Computed values

[GGA-PBEsol] trigonal BaK2S2 (P-3m1), +1% [11-20] uniaxial strain, lateral dimensions fixed: strain energy per atom = 0.245 meV per atom, uniaxial stress σ (positive in tension) = 0.485 GPa
[GGA-PBE] CrWN2 (Pmm2), +3% shear strain between [010] and [001] (remark: doubtful): density of electronic states g(E) within roughly 0.2 eV on either side of the Fermi level = 0.649 states/eV per atom, average Fermi velocity = 3.229 10⁵ m/s, strain energy per atom = 5.959 meV per atom, shear stress = 6.825 GPa
[PBEsol+D3] hexagonal Al2SeS (P-6m2), cell parameters taken from Ga2SeS: theoretical lowest direct band-gap energy E_dir = 1.892 eV
[GGA-PBE] orthorhombic Pt10AuAlP2 (Pmmm), biaxially strained by +2.25% in the (001) plane, cell otherwise fixed (remark: doubtful): density of electronic states g(E) within roughly 0.4 eV on either side of the Fermi level = 0.474 states/eV per atom
[PBE+U] cubic CsLiNiF6 (F-43m): average electron effective mass = 3.26 m_0
[revTPSS] hexagonal MnBi (P63/mmc), -2.25% biaxial strain parallel to (11-20): density of electronic states g(E) within roughly 0.2 eV on either side of the Fermi level = 0.502 states/eV per atom, average Fermi velocity = 5.348 10⁵ m/s, spin polarization near EF = 0.77 %, maximum local spin moment = 3.336 μB; vs expt.: MnBi (P63/mmc): ordered moment = 3.9 μB (for Mn, at 5 K, by neutron diffraction, on a single crystal)
[LDA] PdTaNbSe6, free-standing 2D crystal, under an in-plane biaxial strain of +1.2%: average distance from each atom to its closest neighbor = 2.507 Å, distance between the outermost atomic planes = 3.865 Å, minimum first-shell coordination distance d_min of Pd = 2.432 Å, d_max from Pd to its first coordination shell = 2.441 Å
[LDA] cubic InBr (Pm-3m): volume per atom = 27.8 Å³ per atom; vs expt.: InBr (Cmcm): volume = 32.67 Å³/atom (diffraction)